First-principles data

According to PBEsol, tetragonal barium lanthanum sodium oxide Ba2LaNa3O6 (No. 123) has a volume of 18 Å³/atom. In the lab, unstrained FeSO4 (Pnma) shows a volume of 11.81 Å³/atom (293 K, diffraction). At the MACE-MPA-0 (machine-learned potential) level, α-ferrous sulfate (uniaxial strain ∥ [100]: +1.2%) shows a volume of 12 Å³/atom. At the PBE level, rhombohedral ordered Cd0.5Zn0.5S (No. 160) ((0001) biaxial strain, ε = -2%) shows a lattice constant a of 3.924 Å, a lattice constant c of 20.10 Å, a density of 4.496 g/cm³, a mean distance to the nearest neighbour of 2.393 Å, a shortest distance from S to its first shell of neighbours of 2.339 Å and a longest distance from S to its first shell of neighbours of 2.539 Å. According to PET-OMAD-S (machine-learned potential), hexagonal magnesium zinc oxide MgZn2O3 (No. 186) (uniaxial strain ∥ [1-100]: +1.6%) has a volume of 12 Å³/atom. According to PBE, rhombohedral copper aluminum titanium oxide CuAlTi2O6 (No. 146) (-3% uniaxial deformation along [1-100], cell otherwise fixed) has an energy relative to the unstrained cell of 9.695 meV/atom and a uniaxial stress, positive in tension of -10.54 GPa. According to PET-OMAD-S+D3(BJ) (machine-learned potential), rhombohedral MoSTe (No. 160) (remark: without LO-TO splitting) has a top optical phonon of 427 cm-1. According to PBEsol, hexagonal lithium sodium copper selenide LiNa2CuSe2 (No. 187) (remark: doubtful: the gap is so narrow that the bands may be inverted) has a mean electron mass of 0.06 m_e. At the PBE level, K3AgCr2O8 (P-3m1) (+3.38% shear strain between [0001] and [1-100]) shows an energy relative to the unstrained cell of 0.340 meV/atom and a shear stress of 0.208 GPa.